First-principles data

[r2SCAN] tetragonal KLuZrO4 [No. 113]: volume = 15 Å³/atom
[r2SCAN] triclinic Sr4Ru2TaWO12 [No. 2]: net magnetic moment = 0.1 μB/atom
[HSE06] orthorhombic SrZn2O3 [No. 71]: volume = 12 Å³/atom
[r2SCAN+rVV10] Tl2YSb4O12Cl [R-3]: net magnetic moment = 0.0 μB/atom
[r2SCAN+rVV10] chalcopyrite CuInTe2(110) slab: ionization energy = 4.8 eV
[HSE06] Ba3Ta2O8 [R-3m]: computed least direct gap = 6.10 eV, computed band gap with spin-orbit coupling = 6.04 eV, density = 6.54 g/cm³, energy above competing phases = 42 meV/atom
[r2SCAN] CaWO4 [P2/c]: volume = 13 Å³/atom; vs measured: CaWO4 (I41/a): volume 13.04 Å³/atom (298 K, diffraction)
[r2SCAN] RbSc2B2O2 [P-3m1]: formation energy = -1.9 eV/atom
[r2SCAN] trigonal Hg2TiTeS(0001) slab [No. 164]: surface energy = 0.0 J/m2
[r2SCAN] tetragonal Rb2Rh4SiAs3 [No. 115]: volume = 23 Å³/atom
[r2SCAN] triclinic CrSn6Ge6Te13 [No. 1]: formation energy = -0.1 eV/atom
[r2SCAN+rVV10] monoclinic Eu3IrC4(111) slab [No. 12]: surface energy = 0.9 J/m2
[HSEsol] monoclinic Cs24Th11PoSe36 [No. 8]: net magnetic moment = 0.0 μB/atom
[HSE06] tetragonal GaPO4 [No. 82]: computed band gap = 6.8 eV; vs measured: GaPO4 (P3121): band gap 7.1 eV
[r2SCAN+rVV10] monoclinic Zn3Se2S [No. 9]: density = 5.00 g/cm³, energy above competing phases = 5 meV/atom, cohesive energy = 3.13 eV/atom
[r2SCAN+rVV10] hexagonal Ca3AuAl3Ge2 [No. 189]: shear modulus = 59 GPa, Young's modulus = 140 GPa